Simulation summary

PET-OMAD-S (machine-learned potential) gives bcc Sr a shear modulus (Hill average) of 8.05 GPa, a Young's modulus (Hill average) of 19.63 GPa, an elastic constant C11 of 15.67 GPa, an elastic constant C12 of 9.59 GPa, an elastic constant C44 of 15.09 GPa and a highest zone-centre vibration of the computed cell of 104.2 cm⁻¹. Measurements on Sr (Fm-3m) find a Young's modulus of 15.7 GPa. Measurements on Sr (α (A1), Fm-3m) find a shear modulus of 6.03 GPa (298 K).
PET-OMAD-S (machine-learned potential) predicts that RhPt3 [Pm-3m] has a shear modulus (Hill average) of 85.06 GPa, a Young's modulus (Hill average) of 231.1 GPa, a highest zone-centre vibration of the computed cell of 213.1 cm⁻¹, an energy of mixing from Pt and Rh in the Fm-3m structure of -16.82 meV/atom, a Poisson's ratio (Hill average) of 0.358 and a longitudinal speed of sound in a polycrystal of 4.438 km/s. When RhPt3 (alloy, Fm-3m) is measured, the Young's modulus is 201.3 GPa (compiled from Darling).
PBEsol predicts that ZnHgSeTe [R3m] has a shear modulus (Hill average) of 17.06 GPa, a Young's modulus (Hill average) of 45.79 GPa, an elastic constant C11 of 70.67 GPa, an elastic constant C12 of 34.48 GPa, an elastic constant C13 of 34.66 GPa and an elastic constant C33 of 88.85 GPa.
PET-OMAD-S (machine-learned potential) predicts that Ga3AlP4 [R3m] has a shear modulus (Hill average) of 44.26 GPa, a Young's modulus (Hill average) of 112.0 GPa, an elastic constant C11 of 147.5 GPa, an elastic constant C12 of 49.82 GPa, an elastic constant C13 of 40.93 GPa and an elastic constant C33 of 157.2 GPa.
PET-OMAD-S (machine-learned potential) gives B2 LuAu [Pm-3m] a shear modulus (Hill average) of 34.33 GPa, a Young's modulus (Hill average) of 92.06 GPa, an elastic constant C11 of 138.5 GPa, an elastic constant C12 of 75.14 GPa, an elastic constant C44 of 36.23 GPa and a Poisson's ratio (Hill average) of 0.341.
PBEsol gives BaAgSb [P63/mmc] a shear modulus (Hill average) of 28.27 GPa, a Young's modulus (Hill average) of 70.30 GPa, an elastic constant C11 of 104.4 GPa, an elastic constant C12 of 36.43 GPa, an elastic constant C13 of 26.06 GPa and an elastic constant C33 of 52.29 GPa.
PBEsol predicts that scheelite-type NaO4I has a shear modulus (Hill average) of 16.17 GPa, a Young's modulus (Hill average) of 41.40 GPa, an elastic constant C11 of 57.73 GPa, an elastic constant C12 of 19.38 GPa and an elastic constant C13 of 19.33 GPa.
PBEsol gives chalcopyrite CuGaTe2 [I-42d] a shear modulus (Hill average) of 26.57 GPa, a Young's modulus (Hill average) of 68.87 GPa, an elastic constant C11 of 79.42 GPa, an elastic constant C12 of 45.30 GPa, an elastic constant C13 of 44.57 GPa and an elastic constant C33 of 78.86 GPa. When it is measured, the Young's modulus is 60.4 GPa (chalcopyrite, ultrasound).
PBEsol predicts that B1 SrTe has a shear modulus (Hill average) of 21.92 GPa, a Young's modulus (Hill average) of 54.61 GPa, an elastic constant C11 of 86.61 GPa, an elastic constant C12 of 10.35 GPa and an elastic constant C44 of 14.87 GPa.
LDA predicts that rock-salt BaS (pressurized to 0.5 GPa) has a shear modulus (Hill average) of 27.95 GPa, a Young's modulus (Hill average) of 71.38 GPa, an elastic constant C11 of 122.4 GPa, an elastic constant C12 of 18.74 GPa and an elastic constant C44 of 18.01 GPa.
PET-OMat-S+D3(BJ) (machine-learned potential) predicts that half-Heusler TaFeSb [F-43m] has a shear modulus (Hill average) of 89.25 GPa, a Young's modulus (Hill average) of 229.2 GPa, an elastic constant C11 of 338.5 GPa, an elastic constant C12 of 95.58 GPa, an elastic constant C44 of 72.48 GPa and a Poisson's ratio (Hill average) of 0.284.
PET-OMAD-S (machine-learned potential) gives AgAl [P-3m1] a shear modulus (Hill average) of 19.55 GPa, a Young's modulus (Hill average) of 55.02 GPa, an elastic constant C11 of 133.3 GPa, an elastic constant C12 of 79.41 GPa, an elastic constant C13 of 77.51 GPa and an elastic constant C33 of 157.9 GPa.
PBEsol predicts that In2GaP3 [I-4m2] has a shear modulus (Hill average) of 37.05 GPa, a Young's modulus (Hill average) of 94.79 GPa, an elastic constant C11 of 128.2 GPa, an elastic constant C12 of 30.31 GPa and an elastic constant C13 of 55.22 GPa.
PBEsol gives villiaumite (NaF) a shear modulus (Hill average) of 32.22 GPa, a Young's modulus (Hill average) of 79.57 GPa, an elastic constant C11 of 105.8 GPa, an elastic constant C12 of 22.16 GPa, an elastic constant C44 of 27.03 GPa and a highest zone-centre vibration of the computed cell of 285.1 cm⁻¹. When it is measured, the shear modulus is 31 GPa (rocksalt), the Young's modulus is 76.99 GPa (NaCl structure, polycrystal, 298 K, Voigt-Reuss-Hill average of single-crystal constants, from single-crystal elastic constants), the C11 is 108.5 GPa (4.2 K), the C12 is 24.2 GPa (single crystal) and the C44 is 28 GPa (villiaumite, single crystal, 298 K).
PET-OMat-S (machine-learned potential) gives RhCuAl2 [P4/mmm] a shear modulus (Hill average) of 54.13 GPa, a Young's modulus (Hill average) of 144.6 GPa, an elastic constant C11 of 177.8 GPa, an elastic constant C12 of 128.0 GPa, an elastic constant C13 of 133.2 GPa and an elastic constant C33 of 176.4 GPa.
PBEsol predicts that ZnSiN2 [R-3m] (under biaxial strain of -1% in the (11-20) plane) has a shear modulus (Hill average) of 139.3 GPa, a Young's modulus (Hill average) of 356.7 GPa, an energy relative to the unstrained cell of 3.591 meV/atom, a mean in-plane stress, positive in tension of -6.056 GPa and a Poisson's ratio (Hill average) of 0.281.
PET-OMAD-S (machine-learned potential) predicts that RuOsSi2 [P4/mmm] has a shear modulus (Hill average) of 122.2 GPa, a Young's modulus (Hill average) of 317.8 GPa, a highest zone-centre vibration of the computed cell of 323.5 cm⁻¹, an energy of mixing from OsSi and RuSi in the Pm-3m structure of 2.395 meV/atom, a Poisson's ratio (Hill average) of 0.301 and a longitudinal speed of sound in a polycrystal of 6.094 km/s.
PBEsol gives dolomite CaMgC2O6 [R-3] (at 8 GPa) a shear modulus (Hill average) of 51.74 GPa, a Young's modulus (Hill average) of 137.4 GPa, an elastic constant C11 of 262.3 GPa, an elastic constant C12 of 106.1 GPa and an elastic constant C13 of 96.27 GPa. Experimentally, CaMgC2O6 (R-3) at ambient pressure has a C11 of 205 GPa (ultrasonic). Experimentally, CaMgC2O6 (dolomite, R-3) at ambient pressure has a shear modulus of 45.7 GPa (298 K, Voigt-Reuss-Hill average), a Young's modulus of 116.6 GPa, a C12 of 71 GPa (298 K) and a C13 of 57.4 GPa (298 K).
PET-OMat-S (machine-learned potential) predicts that Li5Zr2 [R-3m] has a shear modulus (Hill average) of 12.52 GPa, a Young's modulus (Hill average) of 32.51 GPa, an elastic constant C11 of 48.34 GPa, an elastic constant C12 of 17.65 GPa, an elastic constant C13 of 12.85 GPa and an elastic constant C33 of 58.64 GPa.
PET-OMAD-S (machine-learned potential) predicts that Ta2NbB6 [R-3m] has a shear modulus (Hill average) of 186.4 GPa, a Young's modulus (Hill average) of 452.6 GPa, a highest zone-centre vibration of the computed cell of 785.8 cm⁻¹, an energy of mixing from TaB2 and NbB2 in the P6/mmm structure of -4.758 meV/atom, a Poisson's ratio (Hill average) of 0.214 and a longitudinal speed of sound in a polycrystal of 6.956 km/s.
SevenNet-0 (machine-learned potential) predicts that Ru2AlSi [P4/mmm] (1 + 1 superlattice) has a shear modulus (Hill average) of 68.65 GPa, a Young's modulus (Hill average) of 188.2 GPa, a Poisson's ratio (Hill average) of 0.370, a longitudinal speed of sound in a polycrystal of 6.371 km/s, a transverse speed of sound in a polycrystal of 2.890 km/s and an elastic Debye temperature of 412.7 K.
PET-OMAD-S (machine-learned potential) predicts that cubic BaF2 [Fm-3m] has a shear modulus (Hill average) of 22.17 GPa, a Young's modulus (Hill average) of 59.57 GPa, an elastic constant C11 of 91.61 GPa, an elastic constant C12 of 49.42 GPa, an elastic constant C44 of 22.91 GPa and a Poisson's ratio (Hill average) of 0.344. As measured, it has a shear modulus of 25.5 GPa, a Young's modulus of 65.3 GPa (single crystal, in the (111) plane, from single-crystal elastic compliances), a C11 of 90.1 GPa (fluorite, single crystal), a C12 of 40 GPa, a C44 of 25.68 GPa (single crystal, 298 K) and a Poisson's ratio of 0.303 (295 K, Hill average of single-crystal elastic constants).
PBEsol gives diamond-cubic Ge a shear modulus (Hill average) of 47.71 GPa, a Young's modulus (Hill average) of 115.7 GPa, an elastic constant C11 of 114.1 GPa, an elastic constant C12 of 43.64 GPa, an elastic constant C44 of 58.45 GPa and a Poisson's ratio (Hill average) of 0.213. When it is measured, the shear modulus is 55.3 GPa, the Young's modulus is 131.6 GPa (isotropic aggregate from single-crystal elastic data), the C11 is 128.53 GPa (single crystal, 293 K, high purity), the C12 is 48 GPa (single crystal, 300 K), the C44 is 67.1 GPa (at room temperature, by ultrasonic waves, on a single crystal) and the Poisson's ratio is 0.27 (298 K).
LDA predicts that rock-salt LiCl [Fm-3m] has a shear modulus (Hill average) of 27.61 GPa, a Young's modulus (Hill average) of 67.65 GPa, an elastic constant C11 of 76.77 GPa, an elastic constant C12 of 23.17 GPa and an elastic constant C44 of 28.16 GPa. In experiments on it, the shear modulus is 19.23 GPa (rock salt, 295 K, Hill average of measured single-crystal constants, ultrasonic pulse), the Young's modulus is 47.97 GPa (NaCl structure, polycrystal, 298 K, Voigt-Reuss-Hill average of single-crystal constants, from single-crystal elastic constants), the C11 is 49.27 GPa (B1, single crystal, 298 K, adiabatic), the C12 is 23.1 GPa (single crystal, 300 K) and the C44 is 24.9 GPa (300 K).
PBEsol gives HfSiC2 [P3m1] (under biaxial strain of -0.8% in the (0001) plane) a shear modulus (Hill average) of 59.08 GPa, a Young's modulus (Hill average) of 159.4 GPa, an elastic constant C11 of 294.2 GPa, an elastic constant C12 of 102.5 GPa and an elastic constant C13 of 133.9 GPa.
PBEsol gives rock-salt CaSe a shear modulus (Hill average) of 34.83 GPa, a Young's modulus (Hill average) of 85.47 GPa, an elastic constant C11 of 118.6 GPa, an elastic constant C12 of 18.94 GPa and an elastic constant C44 of 27.31 GPa.
PET-OMAD-S (machine-learned potential) predicts that hcp Hf [P63/mmc] has a shear modulus (Hill average) of 45.24 GPa, a Young's modulus (Hill average) of 117.1 GPa, an elastic constant C11 of 154.2 GPa, an elastic constant C12 of 62.70 GPa, an elastic constant C13 of 61.53 GPa and an elastic constant C33 of 175.7 GPa. When Hf (P63/mmc) is measured, the shear modulus is 54.7 GPa (298 K, ultrasonic interferometry), the Young's modulus is 139 GPa (294 K), the C11 is 181.1 GPa (single crystal, 300 K), the C12 is 77.2 GPa (single crystal, 298 K), the C13 is 66.1 GPa (α, hcp, single crystal, 298 K, adiabatic) and the C33 is 196.9 GPa (single crystal, 300 K).
PET-OMAD-S (machine-learned potential) predicts that ScNi2Ga [Fm-3m] has a shear modulus (Hill average) of 43.78 GPa, a Young's modulus (Hill average) of 118.8 GPa, an elastic constant C11 of 170.7 GPa, an elastic constant C12 of 122.0 GPa, an elastic constant C44 of 64.82 GPa and a Poisson's ratio (Hill average) of 0.357.
PET-OMAD-S (machine-learned potential) gives NaLiS [F-43m] a shear modulus (Hill average) of 11.57 GPa, a Young's modulus (Hill average) of 31.87 GPa, a highest zone-centre vibration of the computed cell of 350.7 cm⁻¹, an energy of mixing from Li2S and Na2S in the Fm-3m structure of 74.32 meV/atom, a Poisson's ratio (Hill average) of 0.378 and a longitudinal speed of sound in a polycrystal of 5.766 km/s.
MACE-MPA-0 (machine-learned potential) gives Ru2RhNi [P3m1] a shear modulus (Hill average) of 136.9 GPa, a Young's modulus (Hill average) of 350.3 GPa, an elastic constant C11 of 505.9 GPa, an elastic constant C12 of 180.7 GPa, an elastic constant C13 of 150.1 GPa and an elastic constant C33 of 422.3 GPa.
PET-MAD-S 1.6 (machine-learned potential) gives TiTaAl2 [P4/mmm] a shear modulus (Hill average) of 47.87 GPa, a Young's modulus (Hill average) of 127.7 GPa, an elastic constant C11 of 238.0 GPa, an elastic constant C12 of 39.32 GPa, an elastic constant C13 of 101.4 GPa and an elastic constant C33 of 190.4 GPa.
PBEsol predicts that rock-salt TlCl [Fm-3m] has a shear modulus (Hill average) of 7.56 GPa, a Young's modulus (Hill average) of 20.48 GPa, an elastic constant C11 of 51.28 GPa, an elastic constant C12 of 9.56 GPa and an elastic constant C44 of 3.21 GPa. When TlCl (Pm-3m) is measured, the shear modulus is 9 GPa and the Young's modulus is 24 GPa.